Computed values

formula & space group & case & method & remark & compression modulus [GPa] & observed \\
\hline
cubic perovskite BaNbO₃ & - & - & DFT-PBEsol & - & 187 & - \\
C₆HfSi₅ & P3m1, no. 156 & - & GFN1-xTB (tight binding) & - & 176 & - \\
antiperovskite Ca₃OSn & - & - & MACE-MPA-0 (machine-learned potential) & - & 61 & - \\
ordered In₀.₅Ga₀.₅S & R3m, no. 160 & with the lattice vectors of InGaSe₂ & PBEsol+D3(BJ) & - & 14 & - \\
Cr & Im-3m & - & MEAM (force field) & - & 191 & bulk modulus = 160.2 GPa \\
MnZn & Pm3̄m, no. 221 & - & DFT-PBEsol & - & 134 & - \\
Au₂O₄Zn & I4₁/amd, no. 141 & - & MACE-MPA-0 (machine-learned potential) & - & 61 & - \\
Al₂GaLuO₆ & R3, no. 146 & - & SevenNet-l3i5 (machine-learned potential) & - & 184 & - \\
AlMg & P6̄m2, no. 187 & - & MACE-MPA-0 (machine-learned potential) & - & 53 & - \\
δ-titanium nitride & - & - & PET-OMAD-S (machine-learned potential) & - & 284 & bulk modulus = 288 GPa (rock salt (B1)) \\
FeLi₂O₂ & Immm, no. 71 & - & MACE-MPA-0 (machine-learned potential) & doubtful: it relaxed to a cell whose proportions differ from the given one's by over 8% & 78 & - \\
wurtzite cadmium sulfide & P6₃mc, no. 186 & - & r²SCAN+D3(BJ) & - & 63 & bulk modulus = 59 GPa \\
CoCu₂Ni & R3̄m, no. 166 & - & MACE-MPA-0 (machine-learned potential) & - & 165 & - \\
CN₃Nb₄ & P3̄m1, no. 164 & - & SevenNet-0 (machine-learned potential) & - & 285 & - \\
LaGaSc2O6 & R3 & - & DFT-PBE & - & 148 & - \\
ordered In₀.₆Ga₀.₂Al₀.₂P & Cm, no. 8 & - & SevenNet-l3i5 (machine-learned potential) & - & 61 & - \\
ordered PtNiGe₀.₅Si₁.₅ & Pm, no. 6 & - & PET-OMat-S (machine-learned potential) & - & 157 & - \\
Zr2S3Se & P3m1 & - & r²SCAN+rVV10 & - & 37 & - \\
In₅NP₄ & R3m, no. 160 & - & MACE-MPA-0 (machine-learned potential) & - & 71 & - \\
ordered Cd₀.₂Hg₀.₈S₀.₂Se₀.₈ & Imm2, no. 44 & - & Stillinger-Weber (force field) & - & 54 & - \\
Co₂Ni₂Pt & R3m, no. 160 & - & PET-OMat-S (machine-learned potential) & - & 200 & - \\
Au & Fm-3m & - & SevenNet-0 (machine-learned potential) & - & 135 & bulk modulus = 173 GPa \\
AgInLi₄Sn₂ & R3̄m, no. 166 & - & PET-OMat-S (machine-learned potential) & - & 37 & - \\
TiTaRu2 & Fm-3m & - & PET-MAD-S 1.6 (machine-learned potential) & - & 169 & - \\